Hf$_3$Ti$_4$N$_7$ (space group R$\bar{3}$m) (at 16 gigapascals) was studied in DFT-PBE, where its average volume per atom equals 10.0 Å³ per atom.

Within r2SCAN+D3(BJ), W$_4$S$_3$Se$_5$ (space group P3m1) ((0001) plane strained biaxially by +1%) is found to have a hole effective mass (harmonic mean over directions) of 0.734 m_0, a total energy per atom referenced to zero strain of 3.069 meV atom⁻¹ and an average in-plane stress (tensile positive) of 2.568 GPa.

Zn$_4$InScO$_7$ (space group P6$_3$/mmc) was studied in DFT (r2SCAN), where its enthalpy of formation equals -2.04 eV/atom.

Nb$_2$S$_3$Se (space group P3m1) was studied in rev-vdW-DF2, where its enthalpy of formation equals -1.12 eV/atom.

InAlSb2 (space group I-42d) was studied in PBE+D4, where its lowest zone-center optical phonon frequency (negative if imaginary) equals 39.63 1/cm.

Within PET-OMat-S (machine-learned potential), La2ScFeO6 (space group Pm) is found to have a lowest zone-center optical phonon frequency (negative if imaginary) of 88.76 1/cm.

Cu$_5$AgSn$_2$ (space group Pmm2) was studied in DFT-PBEsol, where its density of states at the Fermi level equals 0.256 states/eV per atom.

Sc$_2$GeSiO$_7$ (space group Cm) was studied in MACE-MPA-0 (machine-learned potential), where its G$_{Hill}$ equals 59.84 GPa and its VRH Young's modulus equals 158.2 GPa.

Mo$_3$Co$_3$SnGeSi$_2$ (space group Pm) was studied in DFT-PBEsol, where its average volume per atom equals 14.4 Å³ per atom.

Within PBE+D3(BJ), Hf$_4$Se$_3$S$_5$ (space group Cm) (Cm configuration, 58% heteroatomic pairs) is found to have a computed bandgap of 0.49 eV.

Within PW91, CuNi$_2$O$_4$ (space group Fd$\bar{3}$m) (+1.6% equibiaxial strain in (001), other strain components zero) (remark: doubtful) is found to have an average DOS within approximately ±0.4 eV of the Fermi level of 0.562 states/eV per atom.

GaAlN$_2$ (space group P3m1) was studied in TASK, where its computed bandgap equals 4.24 eV.

BaSrZrTiO$_6$ (space group Pmm2) (+0.75% [001] uniaxial strain) was studied in DFT-PBE, where its average volume per atom equals 14.0 Å³ per atom.

GeSiO$_4$ (space group Cc) ((001) plane strained biaxially by -0.8%) was studied in DFT-PBE (remark: doubtful), where its hole effective mass (harmonic mean over directions) equals 3.520 m_0.

ZrN (space group P63/mmc) was studied in TPSS, where its average volume per atom equals 14.2 Å³ per atom. When ZrN (Fm-3m) is measured, the volume is 11.99 Å³/atom (diffraction).

LuVS4 (space group I41/amd) (-2% uniaxial strain along [110]) was studied in DFT-PBEsol, where its electron effective mass equals 0.50 m_0.